Computed values

According to RS-DDH, a neutral missing Br atom (V_Br) in Sr₂SbBr [#166] (supercell size: 28 atoms) has a calculated energy of the lowest unoccupied state relative to the highest occupied state of 0.832 eV and a largest local spin magnetic moment μ_spin of 0.012 μB.
At the r²SCANh level, Cu₃Nb₂O₈ [#2] (remark: not the ground state) shows a calculated energy of the lowest unoccupied state relative to the highest occupied state of 2.179 eV and a largest local spin magnetic moment μ_spin of 0.735 μB. Experimentally, it has an ordered moment of 0.69 μB (triclinic, polar helicoidal magnetic phase, powder, for Cu, 1.6 K).
According to r²SCAN+D3(BJ)-ATM+SOC, AuNbS₃ [#11] has a calculated energy of the lowest unoccupied state relative to the highest occupied state of 0.178 eV.
At the PBEsol level, a neutral missing Ga atom (V_Ga) in In₄Ga₂P₃Sb₃ [#5] (supercell size: 24 atoms) (remark: doubtful: it relaxed to a cell whose proportions differ from the given one's by over 8%) shows a calculated energy of the lowest unoccupied state relative to the highest occupied state of 0.000 eV.
According to LDA, In₅Al₂Sb₇ [#44] has a calculated energy of the lowest unoccupied state relative to the highest occupied state of 0.000 eV.
At the LDA level, a Pb dopant on a Sb site (Pb_Sb) in SbSeCl [#166] (substituted fraction x = 1/8) shows a calculated energy of the lowest unoccupied state relative to the highest occupied state of 0.000 eV.
At the PBEsol level, Bi substituting for S (site 3 of 9) in a sheet of Hf3Zr2S9Te (1 in 18) shows a calculated energy of the lowest unoccupied state relative to the highest occupied state of 0.000 eV.
At the vdW-DF-C09 level, an Ir dopant on a Pd site (Ir_Pd) (6-fold site) in Pd₂TlSe₃ [#164] (substituted fraction x = 1/12) shows a calculated energy of the lowest unoccupied state relative to the highest occupied state of 0.000 eV.
According to HSE06, In₂PBi [#122] has a calculated energy of the lowest unoccupied state relative to the highest occupied state of 0.000 eV.
At the PBEsol level, a neutral Se antisite on the Te site (Se_Te) (site 3 of 7) in Sn₄Ge₄SeTe₇ [#1] (supercell size: 32 atoms) shows a calculated energy of the lowest unoccupied state relative to the highest occupied state of 0.150 eV.
According to HSE06, S substituting for Cl in Tl2InTiCl6 [R-3] (1 in 18) has a calculated energy of the lowest unoccupied state relative to the highest occupied state of 2.218 eV, a total spin moment per cell of 2 μB and a largest local spin magnetic moment μ_spin of 0.872 μB.
According to PBEsol, a neutral H interstitial in TlCdSbBr6 [P312] (27-atom cell) has a calculated energy of the lowest unoccupied state relative to the highest occupied state of 0.588 eV.
At the HSE06 level, a Bi dopant on a Mg site (Bi_Mg) in BaMgH₄ [#63] (substituted fraction x = 1/8) shows a calculated energy of the lowest unoccupied state relative to the highest occupied state of 0.882 eV, a total spin moment per cell of 1 μB and a largest local spin magnetic moment μ_spin of 0.092 μB.
At the r²SCAN+rVV10 level, a Mo dopant on a Pt site (Mo_Pt) in platinous sulfide [#131] (substituted fraction x = 1/16) (remark: doubtful: the cell's symmetry or starting geometry may have kept it from a lower structure) shows a calculated energy of the lowest unoccupied state relative to the highest occupied state of 0.000 eV.
According to r2SCAN, a Hf dopant on a Sc site (Hf_Sc) (8-fold site) in YSc₄Ir₅ [#123] (substituted fraction x = 1/16) has a calculated energy of the lowest unoccupied state relative to the highest occupied state of 0.000 eV.
According to PBE0, KFeFCl₂ [#123] has a calculated energy of the lowest unoccupied state relative to the highest occupied state of 4.919 eV and a largest local spin magnetic moment μ_spin of 3.507 μB.